DFT results

Within PBE0@PBE, the (11-20) surface of MgZnO2 (space group R-3m) (4.6 Å film) is found to have a VBM depth below vacuum of 6.13 eV.
Within DFT-HSE06, the (1 0 0) facet of copper indium selenide CuInSe2 (space group Pmn21) (8.3 Å film) is found to have a VBM depth below vacuum of 5.60 eV. When CuInSe2 (I-42d) is measured, the ionisation energy is 5.65 eV (single crystal, (011) face, photoelectron spectroscopy).
The (11-20) facet of Ag1 Sb1 Se1 Te1 (space group P3m1) (6.4 Å film) was studied in HSE06@PBE, where its VBM depth below vacuum equals 5.07 eV.
Within DFT-PBEsol, the (11-20) surface of NaYbS2 (space group R-3m) (3.9 Å film) (remark: 4f levels left out) is found to have a VBM depth below vacuum of 5.76 eV.
Within DFT-r2SCAN, the (0 1 0) facet of magnesium beryllium oxide MgBe3O4 (space group Cm) (7.1 Å film) is found to have a VBM depth below vacuum of 6.10 eV.
Within SCAN, a (110) film of CdO (about 14 Å thick, with Mg for the outermost Cd) is found to have a VBM depth below vacuum of 5.36 eV.
Within DFT-r2SCAN, a sheet of AlGaCl6 (space group C2) (2 layers) is found to have a VBM depth below vacuum of 8.24 eV.
Within DFT (LDA), the (1 0 0) facet of O2 Te1 Y2 (space group I4/mmm) (3.9 Å film) is found to have a VBM depth below vacuum of 4.70 eV.
Within HSE06@PBE, the (1 1 1) facet of potassium palladium chloride K2PdCl6 (space group Fm-3m) (11.5 Å film) is found to have a VBM depth below vacuum of 7.87 eV.
Within HSE06@PBE, the (0001) facet of ilmenite-type MgSnO3 (4.7 Å film) is found to have a VBM depth below vacuum of 6.90 eV.
A two-dimensional structure of S2 Se1 Zr1 (space group Pm) (1 layer) was studied in HSE06@PBE (remark: doubtful), where its VBM depth below vacuum equals 6.16 eV.
The (1 1 0) facet of ordered Mg0.75Zn0.25O (space group P4/mmm) (6.3 Å film) was studied in DFT-PBEsol, where its VBM depth below vacuum equals 4.80 eV.
Within DFT-HSE06, the (10-10) facet of aluminum nitride AlN (10.8 Å film) is found to have a VBM depth below vacuum of 6.46 eV. In experiments on AlN (P63mc), the ionisation energy is 9.5 eV (air-exposed epitaxial film, unchanged after sputter and anneal, synchrotron ARUPS).
Within optB88-vdW, a sheet of HfZrSnS6 is found to have a VBM depth below vacuum of 6.81 eV.
A two-dimensional structure of As4 Br3 P3 was studied in MS2 (remark: doubtful), where its VBM depth below vacuum equals 5.62 eV.
Within DFT-PBEsol, the (11-20) facet of B1 In1 P2 (space group R3m) (5.4 Å film) is found to have a VBM depth below vacuum of 4.30 eV.
The (0 1 0) facet of ordered In0.5Al0.5N (space group Pmc21) (17.3 Å film) was studied in DFT-r2SCAN, where its VBM depth below vacuum equals 5.32 eV.
The (10-10) facet of Br1 I2 K3 (space group P-3m1) (12.9 Å film) was studied in DFT-PBE, where its VBM depth below vacuum equals 4.67 eV.
A two-dimensional structure of Bi1 Sb1 Se3 (space group R3m) (2 layers) was studied in MS2 (remark: doubtful), where its VBM depth below vacuum equals 5.39 eV.
The (0 1 0) facet of Al2 As4 Ga3 Sb1 (space group Imm2) (8.3 Å film) was studied in DFT-PBE, where its VBM depth below vacuum equals 4.81 eV.
A sheet of In4TeSeS2 (space group Cm) (2 layers) was studied in HSE06@PBE (remark: doubtful), where its VBM depth below vacuum equals 5.81 eV.
Within PBE+D3(BJ), a two-dimensional structure of indium telluride InTe (space group R3m) (1 layer) is found to have a VBM depth below vacuum of 5.47 eV.
The (001) surface of AlSc2N3 (space group Immm) (13.9 Å film) was studied in revPBE, where its VBM depth below vacuum equals 2.83 eV.
Within DFT-PBE, neutral antisite carbon on the germanium sublattice in a sheet of C1 Ge1 (32-atom cell) is found to have a VBM depth below vacuum of 4.83 eV.